Ta3Se2 in I4/mmm, No. 139
functional: vdW-DF3-opt2
density: 12.05 g/cm³
energy above competing phases: 30 meV/atom
states at Fermi level: 0.43 per eV per atom

ThLi2Cl6 in P-31m, No. 162, gap: HSE06, wavelength: 589, thickness: 500
functional: an independent-particle absorption spectrum (r²SCAN+rVV10, shifted to HSE06's gap)
calculated height of the onset of absorption above the band gap: 0.03 eV
spread of the onset of absorption between polarisations: 0.08 eV
absorption coefficient at 589 nm: 0.00 per μm
limiting solar efficiency of a film 500 nm thick: 0.0 %
refractive index at 589 nm: 1.80
birefringence at 589 nm: 0.002

NiAcGe3 in I4mm, No. 107
functional: phonons alone in r²SCAN, at 300 K
mean free path of electrons at 300 K in r2SCAN: 14.4 nm

SnCu2PbTe3 in Pnma, No. 62
functional: a learned potential, harmonic, on a structure that the potential relaxed and DFT didn't
lowest optical phonon at Γ (negative if imaginary) by a learned potential: -47 cm⁻¹
highest phonon at Γ without the LO shift by a learned potential: 221 cm⁻¹
lowest phonon among the waves that double the cell (negative if imaginary) by a learned potential: -47 cm⁻¹
most imaginary phonon (negative, or 0 if there is none) by a learned potential: -47 cm⁻¹
top of the phonon spectrum by a learned potential: 221 cm⁻¹

Nb2O4IBr in Pm, No. 6
functional: rev-vdW-DF2
volume: 18.4 Å³ per atom

TlCs3F6 in P21/c, No. 14
functional: r²SCAN
formation energy: -2.65 eV per atom

Sn3ZnCuP5 in C2, No. 5
functional: r²SCAN+rVV10
volume: 22.4 Å³ per atom

GaInSe3 in Cc, No. 9
functional: r²SCAN
net magnetic moment: 0.00 μB per atom

Mn2CaN2 in P-3m1, No. 164
functional: r²SCAN
net magnetic moment: 0.00 μB per atom

Re2Bi4O13 in P21, No. 4
functional: vdW-DF-cx
density: 7.87 g/cm³

niobium tetratelluride (NbTe4) in P4/mcc, No. 124
functional: optB86b-vdW
density: 6.82 g/cm³
states at Fermi level: 0.36 per eV per atom

niobium oxide dibromide (NbOBr2) in C2, No. 5
functional: r²SCAN
calculated least direct gap: 1.29 eV

Ta3Sc3O2Se10 in P-1, No. 2
functional: r²SCAN+rVV10
density: 6.12 g/cm³
energy above competing phases: 109 meV/atom
cohesive energy: 5.48 eV/atom

Na2Al4O7 in P-31m
functional: HSE06
calculated band gap: 5.75 eV

cesium hexachloromolybdate(IV) (Cs2MoCl6) in I4/mmm, No. 139
functional: r²SCAN+rVV10
volume: 29.4 Å³ per atom
observed: Cs2MoCl6 (Fm-3m): volume = 29.58 Å³/atom (293 K, diffraction)

MoHf2Li10N8 in P21/m, No. 11
functional: r²SCAN
electronic permittivity by r2SCAN: 5.56